Crystal	Space group	Functional	Elastic shear modulus [GPa]	Elastic modulus [GPa]	measured
tetragonal FOY	-	DFT-r2SCAN	57	149	-
trigonal BeAl2O4 (beryllium aluminum oxide)	P-3m1, No. 164	DFT-r2SCAN	152	372	BeAl2O4 (chrysoberyl): shear modulus = 160 GPa (single crystal, 298 K, isotropic aggregate value); BeAl2O4 (chrysoberyl, Pnma): Young's modulus = 470 GPa (single crystal, approximate value)
Ce2PON	P3m1	DFT-r2SCAN	64	164	-
orthorhombic OsN2 (osmium nitride)	Pnnm, No. 58	DFT-r2SCAN	242	601	-
half-Heusler AuSnY	-	r²SCAN+rVV10	47.5	122	-
rutile (O2Ti)	-	DFT-r2SCAN	120	307	shear modulus = 111.5 GPa (polycrystal, 298 K, density 4250 kg/m3, read from graph), Young's modulus = 285.1 GPa (Hill average of measured elastic constants)
Zr3Al5Sn2	Cmmm	DFT-r2SCAN	73	177	-
chalcopyrite-type CuN2P	-	DFT-r2SCAN	108	278	-